First-principles data

InGaY2N4 (P-42m) / PET-OMAD-S+D3(BJ) (machine-learned potential) / bulk modulus B: 134 GPa
In2TeP (R-3m) / SevenNet-0 (machine-learned potential) / bulk modulus B: 46 GPa
Ni4GeSi3 (Pm) / PET-OMat-S (machine-learned potential) / bulk modulus B: 156 GPa
In2AlAs3 (P3m1), on the lattice of In2AlSb3 / PBEsol / bulk modulus B: 18 GPa
Pt2SnSi (Pmc21) / PET-MAD-S 1.6 (machine-learned potential) / bulk modulus B: 85 GPa
Ba2RuSnO6 (P4/mmm) / MACE-MPA-0 (machine-learned potential) / bulk modulus B: 142 GPa
α-Sn (Fd-3m) / GFN1-xTB (tight binding) / bulk modulus B: 59 GPa; vs measured: bulk modulus = 43 GPa (diamond cubic (alpha))
MgZnO2 (Pmn21) / PET-MAD-S 1.6 (machine-learned potential) / bulk modulus B: 122 GPa
Ga2AlAs2Sb (Imm2) / PET-MAD-S 1.6 (machine-learned potential) / bulk modulus B: 60 GPa
SnSi5 (P31m) / PET-OMat-S (machine-learned potential) / bulk modulus B: 75 GPa
Ti2MoCN2 (P3m1) / PET-OMAD-S (machine-learned potential) / bulk modulus B: 269 GPa
Al4As3P (P-43m) / MACE-MPA-0 (machine-learned potential) / bulk modulus B: 89 GPa
Ni / PBE (remark: doubtful) / bulk modulus B: 206 GPa; vs measured: bulk modulus = 177.3 GPa (fcc)
CdZn3S3Se (P3m1) / PET-OMat-S (machine-learned potential) / bulk modulus B: 61 GPa
Y3PbC (Pm-3m), on the lattice of La3PbC / PBE / bulk modulus B: 30 GPa
Cd4SSe2Te (P3m1) / PET-MAD-S 1.6 (machine-learned potential) / bulk modulus B: 47 GPa
Cd5Zn3Te8 (Cm) / PET-MAD-S 1.6 (machine-learned potential) / bulk modulus B: 41 GPa
BaTaAsO2 (P4/mmm) / SevenNet-l3i5 (machine-learned potential) / bulk modulus B: 133 GPa
CoNi2AgAl4 (P4/mmm) / PET-OMat-S (machine-learned potential) / bulk modulus B: 142 GPa
Ni2CoPtAl4 (P4/mmm) / MACE-MPA-0 (machine-learned potential) / bulk modulus B: 184 GPa
diamond-cubic Ge (Fd-3m) / LDA / bulk modulus B: 67 GPa; vs measured: bulk modulus = 76 GPa (isotropic aggregate from single-crystal elastic data)
Zr2HfCN2 (P3m1) / PET-OMAD-S (machine-learned potential) / bulk modulus B: 233 GPa
ReSSe (P-3m1) / PBE+D3(BJ) / bulk modulus B: 55 GPa
BaGaBO3H2 (P63/m) / SevenNet-l3i5+D3(BJ) (machine-learned potential) / bulk modulus B: 73 GPa